PET-OMat-S (machine-learned potential) run on tetragonal Cr₂Tl in I4/mmm finished: B0 = 93 GPa
WC run on trigonal GaAl₅SbAs₅ in P3m1, (0001) in-plane biaxial strain of -3% finished: ΔE vs. the undeformed cell = 21.71 meV/atom, mean in-plane stress (negative in compression) = -5.018 GPa
r²SCAN run on rhombohedral TiZrCrMo₃ in R3m finished: wavenumber of the lowest-lying optical phonon at the Brillouin zone centre (negative if imaginary) = 167.3 1/cm
HSE06+D3(BJ) run on Ti3S4Se2 in P3m1 finished: volume = 18.6 A^3/atom
BLYP run on MgSc2HfO6 in R3 finished: formation energy from the elements = -3.55 eV per atom
rVV10 run on trigonal HfVBr₆ in P3̄1m finished: formation energy from the elements = -1.47 eV per atom
r²SCAN run on Ca8AgPd3 in P422 (remark: without LO-TO splitting) finished: maximum zone-center phonon frequency (no LO-TO splitting) = 205 1/cm
MACE-MPA-0 (machine-learned potential) run on monoclinic Y₃LuB₄ in Cm, +1.6% biaxial strain parallel to (001), zero out-of-plane strain (remark: without LO-TO splitting) finished: maximum zone-center phonon frequency (no LO-TO splitting) = 857 1/cm
r²SCAN run on Ag2ScGaSe2Te2 in C2 (remark: without LO-TO splitting) finished: maximum zone-center phonon frequency (no LO-TO splitting) = 277 1/cm
LDA run on orthorhombic Sc₂ZrN₃ in Immm finished: formation energy from the elements = -2.42 eV per atom
PET-MAD-S 1.6 (machine-learned potential) run on triclinic Sc₄La₃BiO₁₂ in P1, +2% biaxial strain parallel to (001), zero out-of-plane strain finished: ΔE vs. the undeformed cell = 9.480 meV/atom, mean in-plane stress (negative in compression) = 5.321 GPa
MS2 run on orthorhombic Ba₂ZnGe in Amm2 finished: formation energy from the elements = -0.36 eV per atom
rVV10 run on monoclinic W₂MoS₆ in Cm, (001) in-plane biaxial strain of +1.2% finished: volume = 18.9 A^3/atom
BEEF-vdW run on hexagonal MgMoN₂ in P6₃/mmc, [0001] axis strained uniaxially by -1% finished: volume = 9.8 A^3/atom; vs lab value: unstrained MgMoN2 (P63/mmc): volume 9.68 Å³/atom (298 K, diffraction)
PBEsol run on orthorhombic NbSi₃CGe₃ in Amm2 (remark: without LO-TO splitting) finished: maximum zone-center phonon frequency (no LO-TO splitting) = 774 1/cm
r²SCAN run on monoclinic CsRb₃HFBr₂ in Pm finished: ε∞ (isotropic average) = 2.468, orientationally averaged refractive index in the long-wavelength limit = 1.571
r²SCAN run on orthorhombic In₂Al₂P₃As in Pmm2 finished: wavenumber of the lowest-lying optical phonon at the Brillouin zone centre (negative if imaginary) = 59.05 1/cm, κl,avg (300 K) = 24.05 W/mK, isotropic average of the lattice thermal conductivity tensor at 300 K in the absence of isotopic disorder = 24.11 W/mK
HSE06 run on TaRe3 in P4/nmm finished: computed bandgap energy = 0.00 eV
LDA run on monoclinic BiSbTe₂I₂ in Pm finished: computed bandgap energy = 0.93 eV
HSE06 run on rock-salt MgSe, (110) in-plane biaxial strain of +3% finished: computed bandgap energy = 2.36 eV; vs lab value: unstrained MgSe (zinc blende, F-43m): band gap 4.05 eV (300 K)
PBEsol run on monoclinic ScSbSe₃ in P2₁/m finished: ρ = 5.057 g/cm3, nearest-neighbor distance averaged over all atoms = 2.677 angstrom, unit-cell parameter a = 6.602 angstrom, lattice parameter b = 3.900 angstrom, interaxial angle β in the conventional cell = 103.3 degrees, average Sb-site bond length (6 nearest neighbors) = 2.890 angstrom
r²SCAN run on trigonal Cu₃Ir₄Ge₂ in P3̄m1, fixed Cu₃Co₄Ge₂ cell finished: computed bandgap energy = 0.00 eV
WC run on tetragonal Zr₅Co in P4/mmm, +1.5% [100]/[001] shear strain finished: DOS near EF (about ±0.2 eV) = 1.095 states/eV per atom, ΔE vs. the undeformed cell = 0.699 meV/atom, shearing stress = 0.728 GPa
HSE06 run on In4PN2Sb in P-4m2 finished: formation energy from the elements = 0.18 eV per atom
HSE12s run on BeCd2HgSe4 in Pmm2 finished: computed smallest direct gap = 1.397 eV
r²SCAN run on cubic BaF₂, (110) in-plane biaxial strain of +1.6% (remark: without LO-TO splitting) finished: maximum zone-center phonon frequency (no LO-TO splitting) = 242 1/cm; vs lab value: unstrained BaF2 (fluorite, Fm-3m): highest zone-centre phonon 240.9 cm⁻¹ (single crystal, 300 K, Raman spectroscopy)
PET-OMat-S (machine-learned potential) run on monoclinic Ti₂Mo₂C₃ in C2/m, (001) in-plane biaxial strain of +0.75% finished: wavenumber of the lowest-lying optical phonon at the Brillouin zone centre (negative if imaginary) = 171.2 1/cm
EAM (force field) run on orthorhombic Pd₄Au in Immm finished: volume = 15.2 A^3/atom
rVV10 run on monoclinic H₂BiSbS₄ in Cm (remark: doubtful: the cell and its end members may not have kept one structure) finished: enthalpy of mixing ΔH_mix from the C2/m end members HSbS₂ and HBiS₂ = 8.360 meV/atom
HSE06 run on cubic MnZrF₆, (001) in-plane biaxial strain of +0.5% finished: volume = 17.7 A^3/atom
PET-OMAD-S (machine-learned potential) run on YScPd2Ga2 in P-3m1 (remark: without LO-TO splitting) finished: maximum zone-center phonon frequency (no LO-TO splitting) = 228 1/cm
HSE06 run on SnGe3S2Se2 in R3m, at 3 GPa finished: volume = 21.6 A^3/atom